{"compound": "rhombohedral Al1 As1 B3 Sb3", "space_group": "R3m", "method": "PBEsol", "mean atomic volume [A^3/atom]": 19.1}
{"compound": "hexagonal K1 Na1 P1 Rb1", "space_group": "P6₃mc", "method": "HSE06", "mean atomic volume [A^3/atom]": 32.4}
{"compound": "AgF2", "space_group": "P21/c", "system": "+1% biaxial strain in the (001) plane", "method": "HSE06", "mean atomic volume [A^3/atom]": 15.7, "expt.": "unstrained AgF2 (Pbca): volume = 13.59 Å³/atom (diffraction)"}
{"compound": "hexagonal Pd1 Si1 Ti1", "space_group": "P-6m2", "method": "PBEsol", "mean atomic volume [A^3/atom]": 14.4}
{"compound": "CuYSe2", "space_group": "P3m1", "method": "LDA", "mean atomic volume [A^3/atom]": 24.4}
{"compound": "InAl2As3", "space_group": "Imm2", "method": "LDA", "mean atomic volume [A^3/atom]": 23.9}
{"compound": "monoclinic Ag1 Ca2 Rh2", "space_group": "C2/m", "method": "HSE06", "mean atomic volume [A^3/atom]": 21.2}
{"compound": "tetragonal C3 Hf1 N3 Ti5", "space_group": "P4mm", "method": "GFN1-xTB (tight binding)", "mean atomic volume [A^3/atom]": 9.8}
{"compound": "orthorhombic Au1 Hg1 Pd2 Sc2", "space_group": "Amm2", "method": "HSE12s", "mean atomic volume [A^3/atom]": 18.1}
{"compound": "cubic Ag1 Sn1 Y2", "space_group": "Fm-3m", "method": "r2SCAN-L", "mean atomic volume [A^3/atom]": 25.1}
{"compound": "rhombohedral Ba1 O6 Se2", "space_group": "R3", "method": "optPBE-vdW", "mean atomic volume [A^3/atom]": 23.9}
{"compound": "tetragonal Co2 Nb1 Si2 Ta1", "space_group": "P-4m2", "system": "biaxially strained by +1.5% in the (001) plane", "method": "WC", "mean atomic volume [A^3/atom]": 14.8}
{"compound": "ZnCrF6", "space_group": "R-3", "method": "MACE-MPA-0 (machine-learned potential)", "mean atomic volume [A^3/atom]": 13.7}
{"compound": "rhombohedral Al1 In3 P4", "space_group": "R3m", "method": "PET-OMat-S (machine-learned potential)", "mean atomic volume [A^3/atom]": 24.9}
{"compound": "cubic Cr1 Fe1 Ta2", "space_group": "Fm-3m", "system": "biaxially strained by +2% in the (001) plane", "method": "LDA", "mean atomic volume [A^3/atom]": 14.1}
{"compound": "tetragonal Hg1 Te2 Zn1", "space_group": "P-4m2", "system": "biaxially strained by -3% in the (001) plane", "method": "r2SCAN", "mean atomic volume [A^3/atom]": 31.1}
{"compound": "trigonal Cl1 F2 K3", "space_group": "P-3m1", "method": "PBEsol", "mean atomic volume [A^3/atom]": 22.1}
{"compound": "tetragonal Na1 P2 Rb1 Zn2", "space_group": "P4mm", "method": "PBEsol", "mean atomic volume [A^3/atom]": 22.1}
{"compound": "orthorhombic Al3 As2 In1 P2", "space_group": "Pmm2", "method": "PET-OMAD-S (machine-learned potential)", "mean atomic volume [A^3/atom]": 22.8}
{"compound": "LuCoIrGe2", "space_group": "I-4m2", "system": "+0.75% biaxial strain in the (001) plane", "method": "rev-vdW-DF2", "mean atomic volume [A^3/atom]": 16.6}
{"compound": "trigonal Cd1 Mg3 S8 Zn4", "space_group": "P3m1", "method": "PET-OMAD-S (machine-learned potential)", "mean atomic volume [A^3/atom]": 21.1}
{"compound": "quartz (SiO₂)", "space_group": "P3₂21", "system": "under uniaxial strain of +1.5% in the [0001] direction", "method": "LDA", "mean atomic volume [A^3/atom]": 12.3, "expt.": "unstrained SiO2 (P3221): volume = 12.56 Å³/atom (diffraction)"}
{"compound": "Mg3SnSe4", "space_group": "Cmmm", "method": "PBEsol", "mean atomic volume [A^3/atom]": 22.0}
{"compound": "rhombohedral F6 Hg1 Mg1 Na2", "space_group": "R3", "system": "under uniaxial strain of -1% in the [1-100] direction", "method": "r2SCAN", "mean atomic volume [A^3/atom]": 13.2}
{"compound": "tetragonal Cl5 Cs2 Zn1", "space_group": "P4/mmm", "method": "PBEsol", "mean atomic volume [A^3/atom]": 30.7}
{"compound": "monoclinic La4 O9 Sc2", "space_group": "Cm", "method": "HSE06", "mean atomic volume [A^3/atom]": 16.0}
{"compound": "cubic Al1 In1 Zr6", "space_group": "Pm-3", "method": "mBEEF", "mean atomic volume [A^3/atom]": 21.6}
{"compound": "tetragonal Mg1 O2 Zn1", "space_group": "P-4m2", "system": "pressure: 20 GPa", "method": "rigid-ion Morse (force field)", "mean atomic volume [A^3/atom]": 9.5}
{"compound": "alpha-CuGaO₂", "system": "under uniaxial strain of +0.8% in the [0001] direction", "method": "MACE-MPA-0 (machine-learned potential)", "mean atomic volume [A^3/atom]": 11.5, "expt.": "unstrained CuGaO2 (R-3m): volume = 11.32 Å³/atom (diffraction)"}
{"compound": "monoclinic Al2 As1 Bi3 Ga1 In1", "space_group": "Pm", "system": "pressure: 2 GPa", "method": "HSE06", "mean atomic volume [A^3/atom]": 29.8}
{"compound": "monoclinic Al2 Au2 S1 Se3", "space_group": "C2", "method": "LDA", "mean atomic volume [A^3/atom]": 21.9}
{"compound": "tetragonal Ag1 Co2 Hf1", "space_group": "P4/mmm", "method": "rVV10", "mean atomic volume [A^3/atom]": 14.7}